At the DFT-r2SCAN level, ZrNbC2 (#166) shows a density of states within about 0.2 eV of the Fermi level of 0.299 states/eV per atom and a mean Fermi velocity of 6.727 10⁵ m/s. At the DFT-PBE level, HfNi12Al3 (#123) shows a lattice constant a of 3.617 Å and a lattice constant c of 14.23 Å. According to DFT-r2SCAN, ordered Si0.5Ge0.5 (#119) has a formation energy of 0.0 eV/atom. According to r2SCAN+D3(BJ), Cd3ZnS2Se2 (#35) has a volume of 25 Å³/atom. At the DFT (LDA) level, Ta3NbC4 (Pmm2) (+0.5% uniaxial strain along [001]) shows a volume of 11 Å³/atom. According to PBE+D3(BJ), BiP (#187) has a volume of 24 Å³/atom. According to DFT-r2SCAN, beta′-CuZn has a volume of 13 Å³/atom. In the lab, CuZn (Pm-3m) shows a volume of 12.77 Å³/atom (diffraction). According to WC, MoCoAl2 (#123) has a computed band gap of 0.0 eV. According to DFT (LDA), a sheet of ZrTiSn2Se8 has a computed band gap of 0.4 eV. At the DFT-PBEsol level, Ga2Al4As3Sb3 (#8) ([100], [010] shear strain component = +2.25%) shows an energy relative to the unstrained cell of 1.725 meV/atom and a shear stress of 0.954 GPa. According to GFN1-xTB (tight binding), GeSi2 (#12) (-3% (001) biaxial strain) has a volume of 22 Å³/atom. At the DFT (LDA) level, Mg2Cd2ZnHgTe6 (#1) shows a formation energy of -0.5 eV/atom. According to DFT (LDA), Fe5Co4Pt (#123) has a volume of 11 Å³/atom. According to DFT-PBEsol, cubic double perovskite Sr2CdWO6 (Fm-3m) has a volume of 14 Å³/atom. At the DFT-r2SCAN level, Hf3Ti3N4 (R32) (at 4 GPa) shows a computed band gap of 0.0 eV. At the PBE0@PBE level, a sheet of PtTe2 (+2.25% uniaxial strain along a shortest lattice vector) shows a computed band gap of 1.5 eV.